DFT results

1. ZrGeSi4N8 (F-43m): GFN1-xTB (tight binding) calculated band gap 1.96 eV
2. ordered In0.5Ga0.5As0.5P0.5 (I212121, no. 24): DFT-HSE06 calculated band gap 1.29 eV
3. Sn2SeTe (R-3m), (11-20) surface, 6.5 Å film: DFT-r2SCAN calculated band gap 0.00 eV
4. ordered Sn0.25Si0.75 (R3m, no. 160), (11-20) slab, 4.1 Å film, hydrogen-capped: HSE06@PBE calculated band gap 2.70 eV
5. ordered GeS0.5Te0.5 (Cm, no. 8): HSE03 calculated band gap 0.63 eV
6. Ga2AlAs3 (Imm2, no. 44): HSE06@PBE calculated band gap 1.62 eV
7. Li2HfO3 (C2/c), (010) surface, 8.9 Å film: HSE06@PBE calculated band gap 4.83 eV
8. magnesium germanium nitride (R-3m, no. 166), (10-10) slab, 5.1 Å film: PBE+D3 calculated band gap 0.00 eV; vs experiment: MgGeN2 (Pna21): band gap = 4.28 eV (film, optical transmittance)
9. ordered Ga0.5Al0.5N (P3m1, no. 156), (11-20) slab, 6.3 Å film: HSE06@PBE calculated band gap 3.55 eV
10. Ru2Pt (Immm, no. 71), (010) slab, 3.8 Å film: DFT-r2SCAN calculated band gap 0.00 eV
11. lanthanum yttriate (P-3m1, no. 164), (11-20) slab, 3.8 Å film: DFT-HSE06 calculated band gap 3.85 eV
12. ordered Cd0.75Hg0.25Te (P-43m, no. 215): DFT-HSE06 calculated band gap 0.98 eV; vs experiment: Cd0.75Hg0.25Te (alloy, F-43m): optical gap = 1.15 eV (film, electrodeposited as x = 0.72, annealed at 300 C with Hg loss, optical absorption)
13. ordered InAs0.25P0.5Sb0.25 (P-42m, no. 111): B3LYP (remark: doubtful: the run may have ended in a false, metastable or unconverged electronic or spin state) calculated band gap 0.00 eV
14. Mg4Sb2O (I4/mmm, no. 139), (001) slab, 7.2 Å film: vdW-DF calculated band gap 0.00 eV
15. MoSTe (P-3m1, no. 164), sheet, 5 layers: PBE+D3(BJ) (remark: doubtful: the gap is so narrow that the bands may be crossed or inverted) calculated band gap 0.07 eV
16. rhombohedral Sb2Se3 (R-3m), sheet, 1 layer: HSE06+D3(BJ) calculated band gap 1.04 eV; vs experiment: bulk Sb2Se3 (Pnma): band gap = 1.2 eV (300 K)
17. monoclinic ZrO2 (P21/c), (001) surface, 8.0 Å film: HSE06@PBE calculated band gap 5.84 eV; vs experiment: bulk ZrO2 (P21/c): band gap = 5.5 eV
18. niobium(IV) oxide (P63/mmc, no. 194), sheet, 2 layers: DFT (LDA) calculated band gap 0.00 eV; vs experiment: bulk NbO2 (I41/a): band gap = 0.88 eV
19. ordered Mg0.5Zn0.5Te (P-4m2, no. 115): HSE06@PBE calculated band gap 2.26 eV
20. α-PbO2-type GeO2 (Pbcn): DFT-HSE06 calculated band gap 3.94 eV; vs experiment: GeO2 (rutile, P42/mnm): optical gap = 5.35 eV (direct-allowed transition)
21. CdIn4As4S (R3m, no. 160), (11-20) slab, 4.3 Å film: r2SCAN+D3(BJ) calculated band gap 1.83 eV
22. Cd2SSe (Pmn21), (100) surface, 6.3 Å film: HSE06@PBE calculated band gap 2.81 eV
23. Ge2BiSbTe5 (Cm): revPBE (remark: doubtful: the gap is so narrow that the bands may be crossed or inverted) calculated band gap 0.11 eV
24. Ce2NiSi3 (P-6m2, no. 187): DFT-r2SCAN calculated band gap 0.00 eV